First-principles data

Calculations on calcite lutetium borate [R-3c] with PBEsol ΔSCF, scaled to measurement yield an estimated energy of Ce³⁺'s lowest 4f-5d absorption of 3.74 eV.
With r2SCAN+U ΔSCF, scaled to measurement, we obtain for tristrontium aluminate [I4/mmm] an estimated energy of Ce³⁺'s lowest 4f-5d absorption of 1.86 eV.
With r2SCAN+U ΔSCF, scaled to measurement, we obtain for BaSnP2O8 [C2/m] an estimated energy of Ce³⁺'s lowest 4f-5d absorption of 4.16 eV.
With r2SCAN+U ΔSCF, scaled to measurement, we obtain for LaKSiO4 [Pnma] an estimated energy of Ce³⁺'s lowest 4f-5d absorption of 3.71 eV.